Calculated properties

GGA-PBEsol gives VPt2Ni2 (space group C2/m) a lowest optical phonon at the zone centre (negative if imaginary) of 134.3 cm⁻¹.
GGA-PBEsol gives KAgMgSeS (space group P-1) a bulk modulus of 19 GPa.
PET-OMat-S (machine-learned potential) predicts that ScAgIn (space group Amm2) has a shear modulus (Hill average) of 33.09 GPa, a Young's modulus (Hill average) of 86.02 GPa, a highest zone-centre vibration of the computed cell of 201.7 cm⁻¹, a Poisson's ratio (Hill average) of 0.300, a longitudinal speed of sound in a polycrystal of 4.075 km/s and a transverse speed of sound in a polycrystal of 2.180 km/s.
GGA-PBEsol predicts that ZnPdCuSn (space group I-4m2) has a bulk modulus of 129 GPa.
r²SCAN gives Au2InSn (space group I-4m2) an energy of formation of 0.02 eV/atom.
PET-OMat-S (machine-learned potential) predicts that zinc-blende GaAs (space group F-43m) (+0.75% [110]/[001] shear strain) has an energy relative to the unstrained cell of 0.238 meV/atom and a shear stress of 0.395 GPa.
r²SCAN+rVV10 predicts that CsRbAuSb (space group P21/m) has a volume of 38.7 Å³/atom.
optB88-vdW gives TaVSi2As2 (space group P4mm) an energy of formation of -0.37 eV/atom.
optPBE-vdW gives Li2NbSbO6 (space group R-3) a hole mass (harmonic mean over directions) of 2.192 m_e.
PET-OMAD-S (machine-learned potential) predicts that NaLi3H4 (space group Pm-3m) has a transverse speed of sound in a polycrystal of 4.665 km/s and an elastic Debye temperature of 724.8 K.
DSH predicts that KZn2AlS4 (space group I-42m) has a computed smallest direct gap of 3.699 eV.
r²SCAN predicts that InGa2Al2P5 (space group Imm2) has a longitudinal speed of sound in a polycrystal of 6.482 km/s, a transverse speed of sound in a polycrystal of 3.723 km/s and an elastic Debye temperature of 444.1 K.
LDA predicts that Ta2O5 (space group Pbam) has a volume of 16.6 Å³/atom. When Ta2O5 (Pmmm) is measured, the volume is 12.73 Å³/atom (diffraction).
r²SCAN gives ScCoPtAg (space group Pmmm) a density of states within about 0.4 eV of the Fermi level of 0.518 states/eV per atom, a spin polarisation near the Fermi level of -44.70 %, a highest zone-centre vibration of the computed cell of 256.5 cm⁻¹ and a largest spin moment on one atom of 1.621 μB.
r²SCAN predicts that Ti2PtN (space group R-3m) has a computed band gap of 0.00 eV.
r²SCAN+D3(BJ) gives TlIn3H4S4 (space group P1) a volume of 22.6 Å³/atom.
r²SCAN predicts that Y2ScInN4 (space group I4/mmm) (at 3 GPa) has a computed band gap of 1.09 eV.
HSE predicts that Cd3ZnTe4 (space group Pmm2) has a volume of 33.7 Å³/atom.
PET-MAD-S 1.6 (machine-learned potential) predicts that AgAlS2 (space group P3m1) has an energy of formation of -0.86 eV/atom.
r²SCAN+D4 predicts that Ba4As2HBr (space group R-3m) ((0001) biaxial strain, ε = +3%) has an energy relative to the unstrained cell of 7.564 meV/atom and a mean in-plane stress, positive in tension of 1.064 GPa.
EAM (force field) gives Co4Pt (space group Immm) (in the unit cell of Co4Ni) (remark: without LO-TO splitting) a top optical phonon of 322 cm-1.
GGA-PBEsol gives VMoF6 (space group R-3) (+2.25% uniaxial strain along [11-20]) a largest spin moment on one atom of 1.853 μB, an energy relative to the unstrained cell of 0.637 meV/atom and a uniaxial stress, positive in tension of 0.682 GPa.
GGA-PBEsol gives SrCu2SiSe2Te2 (space group C2) (on the lattice of BaCu2SiSe2Te2) a lowest optical phonon at the zone centre (negative if imaginary) of 42.63 cm⁻¹.
r²SCAN gives PdS (space group P42/mmc) a volume of 18.8 Å³/atom. Experiment gives PdS (P42/m) a volume of 17.07 Å³/atom (diffraction).
HSE predicts that Ru2NiAl3 (space group P-3m1) (remark: without LO-TO splitting) has a top optical phonon of 361 cm-1.
r²SCAN predicts that RbSrCO3F (space group P-6m2) (-1% biaxial strain in the (10-10) plane) has an energy relative to the unstrained cell of 1.084 meV/atom and a mean in-plane stress, positive in tension of -1.073 GPa.
r²SCAN+D3(BJ) predicts that Ca2AsPS6 (space group R3) (+1% biaxial strain in the (0001) plane) has a lowest optical phonon at the zone centre (negative if imaginary) of 40.94 cm⁻¹.
LDA predicts that CsPbSb (space group R3m) has a volume of 40.2 Å³/atom.
MACE-MPA-0 (machine-learned potential) predicts that SnSi6C (space group P-42m) (remark: without LO-TO splitting) has a top optical phonon of 464 cm-1.
SevenNet-l3i5 (machine-learned potential) predicts that Ru3WO8 (space group Immm) has a bulk modulus of 255 GPa.
GGA-PBEsol predicts that Co3Si (space group P63/mmc) ((10-10) biaxial strain, ε = +2%) has a lowest optical phonon at the zone centre (negative if imaginary) of 39.10 cm⁻¹.
r²SCAN gives Mg3STe2 (space group Imm2) an energy of formation of -1.23 eV/atom.